DFT results

orthorhombic P4Sc5Se (Immm) | SevenNet-l3i5 (machine-learned potential) | E_f: -1.57 eV/atom
Ge2H6O2S (Cmcm), -0.75% uniaxial strain along [010] | MS0 | calculated E_g: 3.60 eV
paraelectric LiO3Ta | r²SCAN+SOC | calculated E_g: 3.71 eV [measured: LiO3Ta (R3c): optical gap 4.64 eV (single crystal, optical absorption)]
NbMo4 (C2/m) | MACE-MPA-0 (machine-learned potential) | bulk modulus B: 299 GPa
trigonal Ag2Ga2ScSr (P-3m1) | DFT-PBEsol | cell volume per atom: 21.5 Å^3/atom
tetragonal NiPt6Ru (P4/mmm) | DFT (LDA) | net magnetization: 0.06 μB per atom
TiMoIrO9 (P4mm) | DFT-HSE06 (remark: doubtful: the cell isn't fully relaxed) | net magnetization: 0.01 μB per atom
cubic MgMnRh2 (Fm-3m) | DFT-r2SCAN (remark: not the ground state) | density of states within about 0.2 eV of the Fermi energy: 0.845 states/eV per atom | average band velocity magnitude at E_F: 3.416 10⁵ m/s | spin polarization ratio near the Fermi energy: 53.37 % | shear modulus (VRH average): 68.75 GPa | VRH-averaged elastic modulus E: 178.7 GPa | c11: 204.6 GPa
orthorhombic CuIn5Ni2 (Imm2), external pressure of 4 GPa | N12 | calculated E_g: 0.00 eV
monoclinic Fe2GeMn2Sc4Si3 (Pm), (010) plane strained biaxially by -3% | MACE-MPA-0 (machine-learned potential) (remark: doubtful: it relaxed to a cell whose proportions differ from the given one's by over 8%) | elastic strain energy: 10.81 meV atom⁻¹ | average in-plane stress (tensile positive): -4.109 GPa
orthorhombic Pb2Zr (Fddd) | DFT-PBEsol | density of states within about 0.4 eV of the Fermi energy: 0.656 states/eV per atom
rhombohedral AgCu4Pt2 (R3m) | EAM (force field) | lowest ω_opt(Γ) (< 0 if imaginary): 27.93 cm^-1
tetragonal CrInPd6 (P4/mmm), +1% strain applied along the [100] axis | DFT-PBEsol | density of states within about 0.4 eV of the Fermi energy: 0.913 states/eV per atom | maximum local spin moment: 2.770 μ_B | elastic strain energy: 0.425 meV atom⁻¹ | uniaxial stress (+ tensile, − compressive): 0.955 GPa
monoclinic AgAu8Sn2 (C2/m) | DFT-r2SCAN | density of states within about 0.4 eV of the Fermi energy: 0.270 states/eV per atom
trigonal CdMg2O4Zn (P3m1), (0001) plane strained biaxially by -1.2% | DFT-r2SCAN | cell volume per atom: 12.7 Å^3/atom
rhombohedral Mg2N (R-3m) | r²SCAN+D3(BJ) | density of states within about 0.2 eV of the Fermi energy: 0.246 states/eV per atom | average band velocity magnitude at E_F: 6.222 10⁵ m/s
Pt4GeTe5 (R-3m) | DFT-HSE06 | E_f: -0.22 eV/atom
monoclinic C5FeO5 (C2/c) | DFT-HSE06 | calculated E_g: 4.82 eV
rhombohedral O6P2PdSr (R3) | DFT-PBEsol (remark: doubtful) | ε(0): 6.8
Rh6Zn3Al2Ga (Cmmm) | PET-OMat-S (machine-learned potential) | shear modulus (VRH average): 87.84 GPa | VRH-averaged elastic modulus E: 225.9 GPa | Poisson's ratio (Voigt–Reuss–Hill average): 0.286 | speed of sound (longitudinal, polycrystalline): 5.564 km s⁻¹ | transverse elastic wave velocity in the polycrystal: 3.046 km s⁻¹ | θ_D from elastic constants: 422.6 K
Co4Ga (I4/m), spins alternating (001) planes | DFT (LDA) | density of states within about 0.4 eV of the Fermi energy: 1.710 states/eV per atom | maximum local spin moment: 0.000 μ_B
cubic CdIr7 (Fm-3m) | SevenNet-0 (machine-learned potential) | shear modulus (VRH average): 71.11 GPa | VRH-averaged elastic modulus E: 197.7 GPa | c11: 351.9 GPa | c12: 274.0 GPa | c44: 106.3 GPa | Poisson's ratio (Voigt–Reuss–Hill average): 0.390
trigonal BiP2Y3 (P-3m1), lattice parameters set to Y3As2Bi values | DFT-r2SCAN | calculated E_g: 0.00 eV
C24H56BiI9N4 (P-1) | DD-RSH-CAM | calculated lowest direct band-gap energy E_dir: 3.929 eV [measured: optical gap 1.58 eV (absorption onset)]
orthorhombic GeHf3N (Cmcm), (100) plane strained biaxially by -1.6% | DFT-r2SCAN | largest N–ligand distance in the first coordination shell: 2.287 angstrom | strain along the (100) plane normal: 1.543 %
HfAgF6 (P4/mmm), P4/mmm order with 67% unlike pairs | DFT (LDA) (remark: doubtful: it includes the strain energy of another functional's geometry) | ΔE relative to the Fm-3m configuration: -15.44 meV atom⁻¹
BrCsI2Sn perovskite (P4/mmm) | MACE-MPA-0 (machine-learned potential) | cell volume per atom: 46.7 Å^3/atom
triclinic C12H16Cl2AuN4O2 (P-1), ε_biax = +1.6% in the (001) plane, all other strains zero | rVV10 (remark: doubtful: the average over energy may be far from the value at the Fermi level itself, and can even change the other way) | density of states within about 0.4 eV of the Fermi energy: 0.074 states/eV per atom
Ta5Cr4 (I4/mmm), -3% biaxial strain in the (110) plane | LAK | density of states within about 0.2 eV of the Fermi energy: 0.708 states/eV per atom
tetragonal OsPd4Sc5 (P4/mmm) | r²SCAN+SOC | density of states within about 0.2 eV of the Fermi energy: 0.485 states/eV per atom
tetragonal MnSb2Sr (P4/nmm) | TPSS | maximum local spin moment: 3.819 μ_B [measured: MnSb2Sr (orthorhombic Pnma): ordered moment 3.8 μB (for Mn, neutron diffraction)]
Hf4Zr4Mo3WIr4 (P-43m), +3% biaxial strain in the (001) plane | DFT-PBEsol | density of states within about 0.4 eV of the Fermi energy: 0.808 states/eV per atom | elastic strain energy: 34.38 meV atom⁻¹ | average in-plane stress (tensile positive): 10.22 GPa